Computed values

CuPt-ordered InGaP2 (R3m), (11-20) surface, 8.1 Å film by HSE06@PBE -> ionization potential (IP) 5.70 eV
GeSiN2O (P2_1, No. 4), (001) face, 19.2 Å slab by DFT (PBEsol) -> ionization potential (IP) 6.54 eV
In3Al2GaSe6, nanosheet by DFT (PBE) (remark: doubtful) -> ionization potential (IP) 5.66 eV
GaAlO3 (R3c), (11-20) surface, 4.9 Å film by DFT (PBE) -> ionization potential (IP) 6.79 eV
Ga3AsSb2 (P3m1, No. 156), (11-20) face, 8.6 Å slab by revPBE -> ionization potential (IP) 4.50 eV
AgRhO2 (P6_3/mmc, No. 194), (10-10) face, 10.6 Å slab by PW91 -> ionization potential (IP) 4.70 eV
cubic diamond (C), (111) face, 12.3-Å-thick slab passivated with hydrogen by PBE+D2 -> ionization potential (IP) 3.51 eV
Ga2Al3Sb5 (Cm, No. 8), (11-20) face, 6.5 Å slab by r2SCAN meta-GGA -> ionization potential (IP) 5.01 eV
AgNO2 (Imm2, No. 44), nanosheet, 3L by LAK -> ionization potential (IP) 6.70 eV
ScGaO3 (R3c, No. 161), (11-20) face, 10.3 Å slab by HSE06 hybrid DFT -> ionization potential (IP) 7.98 eV
Bi2Sb2SeTe5 (C2/m, No. 12), nanosheet, 2L by HSE06 hybrid DFT -> ionization potential (IP) 4.99 eV
zincblende GaAs, (110) face, 4.1 Å slab by MS2 -> ionization potential (IP) 5.42 eV [measured: ionisation energy = 5.5 eV (zinc blende, single crystal, (110) face, cleaved in UHV)]
InGa2PAs2 (P3m1, No. 156), (11-20) face, 8.1 Å slab by PW91 -> ionization potential (IP) 5.12 eV
In2NP (P3m1, No. 156), (11-20) face, 3.9 Å slab by WC -> ionization potential (IP) 5.40 eV
alpha-cristobalite SiO2 (P4_12_12, No. 92), (100) face, 12.7 Å slab by optB86b-vdW -> ionization potential (IP) 7.38 eV [measured: SiO2 (amorphous): ionisation energy = 9.4 eV]
ZnSiN2 (P3m1, No. 156), (11-20) face, 9.2 Å slab by PBE0@PBE -> ionization potential (IP) 6.55 eV
chalcopyrite CuInSe2 (I-42d), (110) surface, 8.3 Å film by HSEsol -> ionization potential (IP) 5.78 eV [measured: CuInSe2 (I-42d): ionisation energy = 5.65 eV (single crystal, (011) face, photoelectron spectroscopy)]
In6As5Sb (Cm), (010) surface, 6.5 Å film by RPBE+D3 -> ionization potential (IP) 4.61 eV
Ga2PAs (P3m1, No. 156), (11-20) face, 5.9 Å slab by DFT (PBEsol) -> ionization potential (IP) 5.47 eV
GaAl2P3 (I-4m2), (100) surface, 7.7 Å film by HSE06@PBE -> ionization potential (IP) 6.12 eV
Bi2Sb4Te9, sheet by PBE+D3(BJ) -> ionization potential (IP) 5.10 eV
SnGe2N4 (P21/m), (010) surface, 4.8 Å film by PBE0@PBE -> ionization potential (IP) 7.06 eV
Ag4WO4 (I4/mmm), (001) surface, 9.7 Å film by revTPSS -> ionization potential (IP) 5.21 eV
ZrPtGe (F-43m, No. 216), (110) face, 4.3 Å slab by HSE06 hybrid DFT (remark: doubtful: the step to a band edge, which was taken from another method's bands, may not hold here) -> ionization potential (IP) 4.27 eV